Compound & Space group & Case & Functional & Result & experimental value \\
\hline
tetragonal potassium azide & - & on the r2SCAN structure & r²SCAN with independent particles and G0W0's gap, at long wavelengths & refractive index 1.62; birefringence 0.323 & size of the birefringence = 0.14 (at 589 nm, approximate value) \\
B2 YAu & Pm-3m & - & r²SCAN+D3 & volume 22.6 Å³/atom & volume = 22.54 Å³/atom (diffraction) \\
CrSi & P213 & - & optB88-vdW & lattice constant a 4.603 Å & a = 4.62 Å (B20 (FeSi type)) \\
chalcopyrite AgFeSe$_{2}$ & - & - & vdW-DF-cx & lattice constant a 5.851 Å; lattice constant c 10.761 Å & - \\